First-principles data

| Compound | Symmetry | Theory | Result | experiment |
|---|---|---|---|---|
| TcKO4 | P21/c | DFT-HSE06 | computed smallest valence-to-conduction band separation at the same k-point 4.99 eV | - |
| C4N4S3 | P21/m | DFT-HSE06 | computed smallest valence-to-conduction band separation at the same k-point 3.06 eV | - |
| MoWO4 | P-1 | HSEsol | computed smallest valence-to-conduction band separation at the same k-point 0.62 eV; ρ 8.73 g/cm^3 | - |
| MgSr2BaSi2O8 | P-3m1 | DFT-HSE06 | computed smallest valence-to-conduction band separation at the same k-point 6.83 eV; computed band gap with SOC 6.66 eV | - |
| MgGa2Se4 | I-4 | DFT-HSE06 | computed smallest valence-to-conduction band separation at the same k-point 2.97 eV | band gap = 2.96 eV (defect chalcopyrite-like, tetragonal, powder, 300 K, UV-Vis-NIR diffuse reflectance) |
| AlGaAsP | Cc | DFT-HSE06 | computed smallest valence-to-conduction band separation at the same k-point 2.13 eV | - |
| BeSiAsP | Cc | DFT-HSE06 | computed smallest valence-to-conduction band separation at the same k-point 1.71 eV; computed band gap with SOC 1.66 eV | - |
| Ba4OCl6 | P63mc | DFT-HSE06 | computed smallest valence-to-conduction band separation at the same k-point 6.06 eV; ρ 3.89 g/cm^3; energy relative to competing phases -29 meV per atom | density = 3.98 g/cm³ (single crystal, directly measured density, direct density measurement) |
| Ag2BaSe2 | C2/m | r2SCAN+rVV10 | computed smallest valence-to-conduction band separation at the same k-point 0.99 eV | - |
| Na3InZrSiO4(PO4)2 | Cc | DFT-HSE06 | computed smallest valence-to-conduction band separation at the same k-point 5.79 eV | - |
| BeYKF6 | P21/m | DFT-HSE06 | computed smallest valence-to-conduction band separation at the same k-point 9.98 eV | - |
| BeGeN2 | Pna21 | DFT-HSE06 | computed smallest valence-to-conduction band separation at the same k-point 5.03 eV | BeGeN2 (Pmc21): band gap = 4.9 eV (powder, diffuse reflectance) |
| CsKO2H2 | P21 | DFT-HSE06 | computed smallest valence-to-conduction band separation at the same k-point 5.47 eV | - |
| MoMgBa2O6 | Fm-3m | DFT-HSE06 | computed smallest valence-to-conduction band separation at the same k-point 3.51 eV; computed band gap with SOC 3.45 eV | band gap = 2.7 eV (powder, diffuse reflectance) |
| tellurantimony (Sb2Te3) | - | r2SCAN+rVV10 | computed smallest valence-to-conduction band separation at the same k-point 0.29 eV | - |
| In3AsTe3 | Cm | DFT-HSE06 | computed smallest valence-to-conduction band separation at the same k-point 0.45 eV | - |